| Formula | Symmetry | Case | expt. | Method | Remark | Result |
|---|---|---|---|---|---|---|
| orthorhombic BrFOSn₂ | Cmme, orthorhombic | shear strain of +5.4% between the [010] and [001] directions | - | r2SCAN+D3(BJ)-ATM | without LO-TO splitting | highest optical phonon frequency at Γ 430 cm⁻¹ |
| monoclinic CuLi₅O₄ | C2/m, monoclinic | - | - | RPA@r2SCAN | - | E_form -1.7 eV per atom |
| MgScAgNi | F-43m | - | - | DFT-r2SCAN | - | ρ 5.826 g/cm^3; mean nearest-neighbour distance 2.795 angstrom; lattice parameter a 6.454 angstrom; average nearest-neighbor distance at the 8-coordinate Ag site 2.795 angstrom |
| TiRhAs | F-43m | - | - | DFT-PBEsol | without LO-TO splitting | highest optical phonon frequency at Γ 257 cm⁻¹ |
| rhombohedral Al₂O₃ | R3m, rhombohedral | - | Al2O3 (R-3c): volume = 8.47 Å³/atom (diffraction) | DFT-PBEsol | - | mean atomic volume 9 A^3/atom |
| KNaBa2Br6 | R3 | - | - | DD-PBE0+SOC | - | computed lowest direct band-gap energy E_dir 7.219 eV |
| monoclinic Br₈CaRa₂Sr | C2/m, monoclinic | +2% uniaxial strain parallel to [010] | - | DFT-r2SCAN | - | lowest zone-center optical phonon frequency (negative if imaginary) -39.58 cm⁻¹; average electronic part of the relative permittivity 3.103; long-wavelength index of refraction (isotropic average) 1.762 |
| orthorhombic Co₂Si₄VWZr₂ | C222, orthorhombic | - | - | SevenNet-0 (machine-learned potential) | - | VRH shear modulus G 28.96 GPa; Hill Young's modulus EH 82.46 GPa; ω_max(Γ) of the simulation cell 490.0 cm⁻¹; enthalpy of mixing ΔH_mix from the I-4m2 end members ZrWCoSi₂ and ZrVCoSi₂ 0.129 meV atom⁻¹; polycrystalline Poisson's ratio ν (Hill average) 0.424; longitudinal acoustic velocity (polycrystalline average) 5.502 km/s |
| BaSn2Te3 | P-3m1 | - | - | GLLB-SC | - | mh* (harmonic average over directions) 0.239 m0 |
| trigonal BGaNP | P3m1, trigonal | -3.6% biaxial strain parallel to (0001), zero out-of-plane strain | - | DFT-PBEsol | - | CBM effective mass 0.25 m0 |
| rhombohedral Al₃NiW₂ | R-3m, rhombohedral | -4.5% uniaxial strain parallel to [0001] | - | PBEsol+DMFT | - | largest paramagnetic-state d-shell local moment at long times 0.015 μ_B; maximum short-time (τ = 0) d-shell moment 0.937 μ_B; mass enhancement factor 1.026 |
| orthorhombic PbSeSnTe | Pmm2, orthorhombic | - | - | DFT (LDA) | doubtful: it includes the strain energy of another functional's geometry | E_form -0.3 eV per atom |
| tetragonal ordered Sr₀.₂₅Ca₀.₇₅S | P4/mmm, tetragonal | - | - | PET-OMAD-S (machine-learned potential) | - | mean atomic volume 23 A^3/atom |
| SiH3I | Pmn21 | - | SiH3I (P21/c): volume = 19.59 Å³/atom (diffraction) | rVV10 | - | mean atomic volume 19 A^3/atom |
| orthorhombic Ca₂O₄Sn | Pbam, orthorhombic | - | a = 5.75, b = 9.699, c = 3.266 Å (orthorhombic Pb2PtO4-type, powder XRD, on the paper's own axes) | DFT-HSE06 | - | lattice parameter a 5.737 angstrom; b-axis length 9.741 angstrom; cell parameter along the c axis 3.260 angstrom; ρ 4.792 g/cm^3; mean nearest-neighbour distance 2.149 angstrom; minimum first-shell coordination distance d_min of Ca 2.351 angstrom |
| cubic GaNbRhRu | F-43m, cubic | - | - | TPSS | - | mean atomic volume 15 A^3/atom |
| orthorhombic MnPt | Pmma, orthorhombic | - | MnPt (P4/mmm): band gap = 0 eV (metallic, no gap) | HSEsol | not the ground state; doubtful | computed VBM–CBM gap 0.0 eV |
| Sr4Te3 | R-3m | at 1 GPa | - | DFT-PBEsol | - | computed VBM–CBM gap 0.0 eV |
| As2SO6 | C2/c | - | As2SO6 (P21212): volume = 14.31 Å³/atom (diffraction) | DFT-PBEsol | doubtful: two programs disagree under PBEsol | mean atomic volume 13 A^3/atom |
| cubic HfMo₄Sc | F-43m, cubic | at a pressure of 2.5 GPa | - | optB88-vdW | - | density of states N(E) averaged over approximately EF ± 0.2 eV 0.759 states/eV per atom |
| SrInGeH | P3m1 | - | - | SevenNet-0 (machine-learned potential) | - | E_form -0.4 eV per atom |
| C15 TaCo2 | Fd-3m | - | - | r2SCAN+rVV10 | - | E_form -0.1 eV per atom |
| RbVN2 | Fd-3m | - | - | vdW-DF3-opt2 | - | mean atomic volume 18 A^3/atom |
| MoIr3 | P63/mmc | +2.4% biaxial strain in the (11-20) plane, other dimensions held | - | DFT-r2SCAN | - | mean nearest-neighbour distance 2.747 angstrom; minimum first-shell coordination distance d_min of Mo 2.752 angstrom; longest Mo bond length in the first coordination shell 2.804 angstrom |